Simulation summary

We ran PET-OMat-S (machine-learned potential) on rhombohedral Al7As5Sb2 (R3m, no. 160) (at 6 GPa) and found that its volume is 23.3 A^3/atom. When tetragonal AlIn2Sc3 (P4/mmm, no. 123) is calculated with HSE06, the volume is 21.4 A^3/atom. When Fe7Al2 (P-3m1) (at 9 GPa) is calculated with r2SCAN, the volume is 11.4 A^3/atom. We ran PET-MAD-S 1.6 (machine-learned potential) on GaAl4N5 (I-4) (at 10 GPa) and found that its volume is 10.1 A^3/atom. We ran optB88-vdW on monoclinic Cd2Ag2Cs2Te3Se (C2, no. 5) and found that its volume is 33.5 A^3/atom. When tetragonal Pd2PtHf (P4/mmm, no. 123) is calculated with r2SCAN+rVV10, the volume is 15.7 A^3/atom. We ran r2SCAN on tetragonal Al6CuAg (P4/mmm, no. 123) and found that its volume is 15.6 A^3/atom. When tetragonal Zn3BeTe4 (P-4m2, no. 115) is calculated with MS-B86bl, the volume is 27.1 A^3/atom. When tetragonal AgTiZr (I4mm, no. 107) is calculated with LDA, the volume is 18.0 A^3/atom. We ran r2SCAN on inverse spinel Ga2MgO4 (Imma, no. 74) and found that its volume is 10.1 A^3/atom. We ran r2SCAN+D3(BJ) on monoclinic W3S5Te (Cm, no. 8) and found that its volume is 19.4 A^3/atom. We ran SevenNet-l3i5 (machine-learned potential) on triclinic CuCs3F6 (P-1, no. 2) (at 4 GPa) (remark: doubtful) and found that its volume is 19.2 A^3/atom. We ran r2SCAN+rVV10 on CdI2-type SiS2 and found that its volume is 18.2 A^3/atom. Measurements on SiS2 (I-42d) find a volume of 21.34 Å³/atom (diffraction). When orthorhombic In2CaO4 (Cmcm, no. 63) (+1.5% biaxial strain in the (100) plane) is calculated with r2SCANh, the volume is 12.8 A^3/atom. We ran PET-MAD-S 1.6+D3(BJ) (machine-learned potential) on orthorhombic Ga3AlRb4Si2Ge2 (Imm2, no. 44) and found that its volume is 29.1 A^3/atom. When rhombohedral ZnCuSr2 (R3m, no. 160) (+1.2% uniaxial strain along [11-20]) is calculated with HSEsol, the volume is 32.6 A^3/atom.